Simulation summary

Calculations on Ti2W3CN4 (P3m1, no. 156) (biaxially strained by -1% in the (0001) plane) with PBEsol yield an a-axis length of 2.840 angstrom, a length of lattice vector c of 13.94 angstrom, a density ρ of 12.20 g/cm3, an average nearest-neighbor distance of 2.130 angstrom, a shortest bond length from Ti to its first coordination sphere of 2.107 angstrom and a distance from Ti to its farthest first-shell neighbor of 2.193 angstrom. With PBE, we obtain for cubic KTaO3 an atomic volume of 13.1 Å³ per atom. As measured, it has a volume of 12.69 Å³/atom (298 K, diffraction). With PET-MAD-S 1.6 (machine-learned potential), we obtain for tetragonal LiInO2 (remark: without LO-TO splitting) a maximum zone-center phonon frequency (no LO-TO splitting) of 567 cm⁻¹. With HSE06@PBE, we obtain for KLaZr2O6 (I-42m) (-3.6% biaxial strain in the (001) plane, other dimensions held) (remark: doubtful: the pseudopotential, basis or grid may have caused an error) a calculated lowest direct band-gap energy E_dir of 6.019 eV. Calculations on Mg4CdS5 (I-4m2) with HSE06 yield a calculated band gap of 3.83 eV. Calculations on ordered GaP0.2As0.8 (Cm, no. 8) with r²SCAN yield an a-axis length of 13.18 angstrom, a cell parameter along the b axis of 3.978 angstrom, a length of lattice vector c of 9.737 angstrom, a density ρ of 5.077 g/cm3, an average nearest-neighbor distance of 2.417 angstrom and an angle β between the conventional lattice vectors a and c of 119.5 °. Calculations on Eu2OSe (R-3m, no. 166) with SevenNet-0 (machine-learned potential) (remark: without LO-TO splitting) yield a maximum zone-center phonon frequency (no LO-TO splitting) of 221 cm⁻¹. Calculations on MnFe3 (Pm-3m) (+0.5% biaxial strain in the (001) plane) with MEAM (force field) (remark: without LO-TO splitting) yield a maximum zone-center phonon frequency (no LO-TO splitting) of 218 cm⁻¹. Calculations on Pd2Zn (Cmcm, no. 63) (8 GPa) with PW91 yield a D(E) averaged from about 0.2 eV below to about 0.2 eV above E_F of 0.401 states/eV per atom. With LDA, we obtain for β-Co an atomic volume of 10.1 Å³ per atom. Measurements on it find a volume of 11.13 Å³/atom (diffraction). With PBE, we obtain for Ag2InGaS4 (I-4) (+5.4% shear strain between [001] and [100]) an average nearest-neighbor distance of 2.399 angstrom, a shortest bond length from Ga to its first coordination sphere of 2.309 angstrom and a distance from Ga to its farthest first-shell neighbor of 2.329 angstrom. With GW (G0W0@PBE), we obtain for MgPbSSe (R3m, no. 160) (biaxially strained by -2.4% in the (11-20) plane) a calculated lowest direct band-gap energy E_dir of 1.592 eV. With PBEsol, we obtain for ordered Mg0.5Zn0.5Se (P3m1, no. 156) a bulk modulus B of 55 GPa. Calculations on ordered Cd0.2Zn0.8S0.8Te0.1Se0.1 (Pm, no. 6) (+0.75% [100] uniaxial strain) with PBEsol yield a calculated lowest direct band-gap energy E_dir of 0.530 eV. Calculations on Ga2AlAs3 (P3m1) (+1.5% biaxial strain in the (0001) plane) with GW (G0W0@PBE) yield a calculated band gap of 1.10 eV. With SevenNet-l3i5 (machine-learned potential), we obtain for AlCu (P-6m2) (+2.4% biaxial strain in the (0001) plane, other dimensions held) a lowest zone-center optical phonon frequency (negative if imaginary) of 158.7 cm⁻¹. With PBEsol, we obtain for WGeSi (I4mm, no. 107) an a-axis length of 3.252 angstrom, a length of lattice vector c of 8.003 angstrom, a density ρ of 11.16 g/cm3, an average nearest-neighbor distance of 2.627 angstrom, a shortest bond length from W to its first coordination sphere of 2.629 angstrom and a distance from W to its farthest first-shell neighbor of 2.727 angstrom. Calculations on CrFeZnTl (P4mm, no. 99) with SevenNet-0 (machine-learned potential) (remark: not the ground state) yield an atomic volume of 15.2 Å³ per atom. Calculations on InGa4P5 (R3m) with SCAN (remark: doubtful: the result may have an error that comes from the set-up or the analysis) yield a conduction-band effective mass of 0.15 m_0. Calculations on W2MoS9 (Cmmm, no. 65) with WC yield a calculated band gap of 0.00 eV. Calculations on PbGe7 (P3m1, no. 156) with PBEsol yield a bulk modulus B of 58 GPa. Calculations on SnBi2Se4 (Cmme, no. 67) with LDA (remark: doubtful: it includes the strain energy of another functional's geometry) yield an energy relative to the I-4m2 ordering of -2.166 meV per atom. Calculations on La2RuBiO6 (Fm-3m, no. 225) with LDA yield an atomic volume of 14.0 Å³ per atom. With PET-OMat-S (machine-learned potential), we obtain for Mg2PdZn (P4/mmm, no. 123) (+1% strain along the [001] axis, no transverse cell relaxation) (remark: without LO-TO splitting) a maximum zone-center phonon frequency (no LO-TO splitting) of 270 cm⁻¹.